SiSn in P3m1 / r2SCAN / VRH shear modulus G: 42.00 GPa / polycrystalline Young's modulus (Hill): 103.2 GPa / second-order elastic constant C$_{11}$: 127.0 GPa / second-order elastic constant C$_{12}$: 37.65 GPa / second-order elastic constant C$_{13}$: 23.66 GPa
GaSe, nanosheet / PBE+D4 / electron affinity (EA): 3.72 eV
orthorhombic AlBN$_2$ in Pmc2$_1$ / PBE / electron band mass: 0.70 m₀
trigonal ordered Ga$_{0.5}$Al$_{0.5}$P$_{0.5}$Sb$_{0.5}$ in P3m1 / PBE / second-order elastic constant C$_{44}$: 28.29 GPa
hexagonal MoSn$_3$S$_8$ in P-6m2 / PBE+D3(BJ) (remark: without LO-TO splitting) / maximum zone-center phonon frequency (no LO-TO splitting): 385 cm^-1
orthorhombic ordered Zr$_{0.5}$Ti$_{0.5}$Si$_2$ in F222 / PBE / V/N: 15.5 A^3/atom
cubic perovskite CsHgF3 in Pm-3m, +2% biaxial strain in the (001) plane / PBE / V/N: 20.9 A^3/atom; vs measured: unstrained CsHgF3 (Pm-3m): volume = 19.09 Å³/atom (diffraction)
antifluorite Li$_2$Se, +1.5% biaxial strain parallel to (110), zero out-of-plane strain / GW (G₀W₀@PBE) / calculated minimum direct band gap: 4.791 eV